First-principles data

crystal, space group, system, method, remark, result, experimental value
Mg2Be2Zn3S7, Cm, -, GW (G0W0@r²SCAN), -, calculated lowest direct bandgap 4.553 eV, -
HfTaTi₂O₈, No. 12, -, MGGAC, -, magnetic moment 0.1 μ_B/atom, -
Mg₄HgPbSe₄Te₂, No. 8, (010) in-plane biaxial strain of -1.5%, LDA, doubtful, directionally averaged hole effective mass (harmonic mean) 1.342 m0, -
KCa₂BiO₅, No. 71, -, mBJ, -, calculated lowest direct bandgap 2.840 eV, -
CaTaNO2, P4/mmm, -, SCAN, -, CBM effective mass 0.40 m0, -
Si2GeC3, Cm, -1.6% biaxial strain in the (100) plane, PBEsol, doubtful, CBM effective mass 0.41 m0, -
Ba₂Pt₂Au₂BiAsP₂, No. 99, -, MACE-MPA-0 (machine-learned potential), -, lowest optical-branch frequency at the BZ center (negative for an imaginary mode) 26.91 cm⁻¹, -
TaWV2S8, Pmm2, spins ferromagnetic, HSE06+D3(BJ), -, largest atomic spin magnetic moment 1.504 Bohr magnetons, -
La₂Te₃, No. 70, -, MGGAC, -, CBM effective mass 0.46 m0, -
KVN₂, No. 227, -, HSE06, -, "crystal density 2.869 g/cm³; average nearest-neighbor distance ⟨dNN⟩ 2.175 Å; unit-cell parameter a 8.176 Å; ⟨dNN⟩ (K site, 20-fold coordination) 3.450 Å", -
CsO₃I, No. 160, -, r²SCAN, doubtful, average nearest-neighbor distance ⟨dNN⟩ 2.094 Å; lattice constant c 8.089 Å, c = 8.087 Å
Hf₄C₂TeSe, No. 187, -, r²SCAN+rVV10, -, density of states N(E) averaged over approximately EF ± 0.2 eV 0.180 states/eV per atom, -
tetragonal YNbO4, I41/a, -, HSE06+BSE, -, exciton binding energy (lowest direct state) 0.951 eV; first bright exciton energy EX 4.891 eV; photon energy at which the absorption coefficient reaches 10 μm⁻¹ 5.127 eV; optical reflectivity at a wavelength of 589 nm 14.11 %; RI at 589 nm 2.203, -
AgRbK₂Cl₄, No. 10, -, HSE06, -, calculated VBM–CBM gap 4.5 eV, -
Ni₃Co₄Al, No. 123, lattice parameters set to Ti₃Co₄Al values, MS0, -, density of states N(E) averaged over approximately EF ± 0.2 eV 0.459 states/eV per atom; spin polarization around the Fermi energy -25.63 %; largest atomic spin magnetic moment 1.803 Bohr magnetons, -
C₈H₈OS₂, No. 2, (001) in-plane biaxial strain of +0.5%, HISS, -, calculated VBM–CBM gap 3.0 eV, -